According to r2SCAN, barium rhodium oxide (Ba3RhO5) in Immm, orthorhombic has a calculated density of 6.62 g/cc, an energy relative to the most stable decomposition products of 16 meV/atom, a cohesive energy (E_coh) of 5.14 eV/atom and a Fermi-level density of states of 0.24 per eV per atom. According to r2SCAN, intermetallic TiPtAl in P63/mmc, hexagonal has a calculated density of 9.75 g/cc, an energy relative to the most stable decomposition products of 10 meV/atom, a cohesive energy (E_coh) of 5.64 eV/atom and a Fermi-level density of states of 0.51 per eV per atom. At the PBE level, V5Si3B in P63/mcm, hexagonal shows a shear modulus G of 143 GPa and an E-modulus of 348 GPa. According to r2SCAN+rVV10, TlI in R-3 has a V/N of 40.9 A^3/atom. Measurements on TlI (Pm-3m) find a volume of 36.99 Å³/atom (diffraction).